Simulation summary

Crystal  Space group  System  experiment  Theory  Remark  Static dielectric constant ε0
In2Si2S5O  Cm  -  -  DFT-PBEsol  doubtful  14.0
Al2GaPAs2  Imm2  +6.75% shear strain between [100] and [001]  -  DFT-PBEsol  doubtful  12.4
Mg2SnO4  I-42d  -  Mg2SnO4 (alloy, Fd-3m): static permittivity = 7.6 (microwave cavity)  DFT-PBEsol  -  11.6
BaB2O4  R3c  -  static permittivity = 8.1 (β, single crystal, along c, unclamped (constant stress))  DFT-PBEsol  -  8.2
4H-GeC  -  uniaxially strained by -4.5% along [0001], zero transverse strain  -  r2SCAN+D3(BJ)-ATM  -  10.2
GaAlN2  C2/m  -  -  DFT-PBEsol  -  30.0
Mg2CdZnO4  P3m1  +1.2% biaxial strain in the (0001) plane  -  DFT-PBEsol  doubtful  8.7
CaSiSeO6  P312  -  -  DFT-PBEsol  -  9.7
chalcopyrite MgSiN2  I-42d  -  MgSiN2 (Pna21): static permittivity = 9.5 (powder)  DFT-PBEsol  -  9.0
Mg3Cd3S4Se2  P3m1  -  -  DFT-PBEsol  -  8.3
CaSnSb2O8  C2/m  -  -  DFT-PBEsol  doubtful: it relaxed to a cell whose proportions differ from the given one's by over 8%  12.8
zinc blende SnC  -  -  -  DFT-PBEsol  doubtful  14.2
K2SrSb2O7  I4/mmm  -  -  DFT-PBEsol  doubtful  14.0
K2BiSbO4  C2  -  -  DFT-PBEsol  -  12.0
InBN2  R3m  on the lattice of GaBN2  -  DFT-PBEsol  -  15.6
AgNCO  R3m  -  -  DFT-PBEsol  -  6.6
Y2ScInN4  Cmmm  -  -  DFT-PBEsol  doubtful  89.6
Li6UO6  R-3m  +1% equibiaxial strain in (0001)  -  DFT-r2SCAN  -  6.8
alpha-UCdO4  -  -  -  DFT-PBEsol  -  24.1
SnMg2F6  P-62m  under uniaxial strain of +0.5% in the [0001] direction  -  DFT-PBEsol  -  13.0
Cd3ZnSe4  P-43m  -  -  DFT-PBEsol  doubtful  12.0
β-Li3PO4  Pmn21  -  -  DFT-PBEsol  -  5.5
ScGaN2  P3m1  at a pressure of 3 GPa  -  DFT-PBEsol  -  12.7
anatase TiO2  I41/amd  -1% biaxial strain in the (001) plane  unstrained TiO2 (anatase, I41/amd): static permittivity = 31  DFT-PBEsol  -  41.3
B6As  R-3m  -  -  DFT-PBEsol  -  8.2
XeBr2  I4/mmm  -  -  r2SCAN+D4  -  3.3
KN3  R-3m  -  KN3 (I4/mcm): static permittivity = 6.9  DFT-PBEsol  -  4.5
Ca2SrUO6  R-3  -  -  DFT-PBEsol  -  12.3
Li2ZnTi3O8  P213  +1.6% biaxial strain in the (001) plane, other dimensions held  unstrained Li2ZnTi3O8 (alloy, P4332): static permittivity = 26.8 (Hakki-Coleman microwave resonator)  DFT-r2SCAN  -  35.6
anatase-type ZrO2  I41/amd  -  ZrO2 (phase not stated): static permittivity = 25  DFT-PBEsol  -  15.5
BaSrSTe  R3m  -  -  DFT-PBEsol  -  13.1
KBaAs  F-43m  -  -  SOGGA  doubtful  10.5